First-principles data

## Sc2Pd5Al (Pbam), neutral N interstitial, 32-atom cell
r²SCAN results
maximum host-atom displacement: 0.419 Å

## Cu-Au-Sn compound CuAuSn (#216), (110) face, d_slab = 8.6 Å
HSE06 results
remark: doubtful
DOS within ~0.2 eV of E_F: 0.279 states/eV per atom

## Y-Rh-Sn compound YRh2Sn (#139), (100) face, d_slab = 4.5 Å
PBEsol+DMFT results
highest long-lived on-site d-electron moment in the paramagnetic (PM) phase: 0.032 μB
largest equal-time local magnetic moment of any d shell: 1.150 μB
quasiparticle mass enhancement: 1.097

## US2O9 (#2), N substitutional on O (site 1 of 9), 1 in every 18 substituted
N12 results
net magnetic moment of the simulation cell (spin only): 0.999 μB
largest local magnetic moment (spin contribution): 0.566 μB

## Pt3ZnPbSb (platinum zinc lead antimonide) (#38)
SevenNet-l3i5 (machine-learned potential) results
compression modulus: 92 GPa

## Ca-Pt-Al-Sn compound Ca3PtAl3Sn2 (#189), (10-10) face, d_slab = 6.3 Å
vdW-DF3-opt1 results
vacuum work function: 3.69 eV

## Ta3Ge2 (tantalum germanide) (#127), (100) face, d_slab = 10.2 Å
optPBE-vdW results
remark: doubtful: it includes the strain energy of another functional's geometry
surface energy σ: 1.99 J/m²

## Pd2GeSi (P21), (100) surface, 14.8 Å film
LDA results
vacuum work function: 4.83 eV

## Hf-Cu-Sn compound HfCuSn (#157), Au substitutional on Cu, 1 in every 9 substituted
PET-MAD-S 1.6 (machine-learned potential) results
substitutional energy: -0.01 eV

## Ti3Mo2Si3 (titanium molybdenum silicide) (#38), neutral vacant Ti site (8-fold site), 32-atom simulation cell
LDA results
DOS within ~0.4 eV of E_F: 0.768 states/eV per atom

## Cr2As (chromium arsenide) (#129)
r²SCAN results
remark: doubtful
volume: 15.0 Å³/atom
measured: volume 13.64 Å³/atom (diffraction)

## MgZrCo4 (F-43m), Sn substituting for Mg, 1 in 4
r2SCAN+rVV10 results
DOS within ~0.4 eV of E_F: 0.896 states/eV per atom
electron spin polarization in an energy window around E_F: -48.32 %
net magnetic moment of the simulation cell (spin only): 21.58 μB
largest local magnetic moment (spin contribution): 1.661 μB

## Pd-Ni compound PdNi7 (#166)
r²SCAN results
volume: 11.2 Å³/atom

## ordered Mg0.25Zn0.75S (#215), Cd substitutional on Zn, 1 in every 12 substituted
DD-RSH-CAM+SOC results
calculated max. energy gap near E_F: 4.148 eV
calculated HOMO-LUMO gap: 4.148 eV
measured: Mg0.25Zn0.75S (alloy, P63mc): band gap 3.95 eV (film, 300 K, optical transmission)

## ordered MoS1.5Se0.5 (#187), Te substitutional on S (site 3 of 3), 1 in every 18 substituted
r2SCAN+D3(BJ) results
a: 3.213 Å
unit-cell edge length c: 25.32 Å
average of the 3 shortest interatomic distances from the doping site: 2.700 Å
volume change per atom: 2.021 %

## (100)-oriented Fr2HgF2Cl2 surface (#139), d_slab = 12.4 Å
HSE06 results
mean nearest-neighbour distance: 2.623 Å
height difference between the highest and lowest nuclei in the film: 10.43 Å
minimum atomic pair distance r_min: 2.403 Å

## Ti5S4 (titanium sulfide) (#87)
PET-OMAD-S (machine-learned potential) results
C44: 67.13 GPa
highest Γ-point phonon frequency of the simulation cell: 383.3 cm⁻¹
Hill-averaged Poisson ratio: 0.249
aggregate compressional wave velocity V_P: 6.510 km s⁻¹
S-wave velocity of the polycrystalline material: 3.763 km s⁻¹
Debye temperature Θ_D from the average sound velocity: 494.3 K

## Mg3Zr4 (I4/mmm), (001) surface, 16.9 Å film
LDA results
vacuum work function: 3.44 eV

## Fe-Ir-Ag-Rh compound FeIr3Ag2Rh10 (#99), intermediate pair configuration
GGA-PBEsol results
remark: doubtful
net magnetic moment of the simulation cell (spin only): 4.206 μB

## CaMgSb2 (calcium magnesium antimonide) (#59), (100) face, d_slab = 4.4 Å
HISS results
CBM depth below vacuum: 3.71 eV

## Mn-Fe-Pt-Ni compound MnFe2PtNi12 (#139), neutral antisite Pt on the Fe sublattice, 32-atom simulation cell
HSE06 results
net magnetic moment of the simulation cell (spin only): 38.63 μB
largest local magnetic moment (spin contribution): 3.976 μB

## HfTiS2Se2 (#156), Te substitutional on S (site 2 of 4), 1 in every 12 substituted
HSE06+D3(BJ) results
remark: doubtful: it includes the strain energy of another functional's geometry
substitutional energy: 1.64 eV

## Cs2ZrO3 (cesium zirconate) (#63), neutral vacant Cs site, relative to the pure elements, supercell of 36 atoms
SevenNet-l3i5+D3(BJ) (machine-learned potential) results
defect formation energy: 2.52 eV

## WAlO4 (Cmmm), (100) surface, 12.7 Å film
r2SCAN+SOC results
vacuum work function: 7.23 eV

## Mg-Pt-Au compound Mg2Pt5Au (#55), neutral vacant Pt site (site 2 of 3), relative to the pure elements, supercell of 32 atoms
PET-OMat-S (machine-learned potential) results
defect formation energy: 1.35 eV

## Y8Sb3PTe4 (#166), neutral vacant Y site (next to 1 P, 2 Sb and 3 Te), 32-atom simulation cell
SOGGA results
DOS within ~0.4 eV of E_F: 0.330 states/eV per atom

## Cs2K2ZnSb2 (cesium potassium zinc antimonide) (#166), As substitutional on Sb, 1 in every 8 substituted
PBE0 results
calculated max. energy gap near E_F: 2.120 eV
calculated HOMO-LUMO gap: 2.120 eV

## K2CN2 (potassium cyanamide) (#12), (100) face, d_slab = 8.1 Å
r²SCAN results
IP: 3.28 eV

## VIr2TeSe5 (#8)
r²SCAN results
mean separation ⟨d⟩ between tellurium and its 3 closest neighbors: 2.668 Å
mean separation ⟨d⟩ between selenium and its 3 closest neighbors: 2.508 Å

## Mn-Pd-Ag compound MnPd14Ag (#123), neutral B interstitial defect, 32-atom simulation cell
HSE06 results
largest local magnetic moment (spin contribution): 4.446 μB

## Ti5CrN6 (titanium chromium nitride) (#12)
PET-OMat-S (machine-learned potential) results
remark: not the ground state
volume: 9.4 Å³/atom

## Ti-Al compound Ti2Al (#189), neutral vacant Al site, 36-atom cell, Al-rich growth conditions
r2SCAN+D3(BJ) results
defect formation energy: 3.73 eV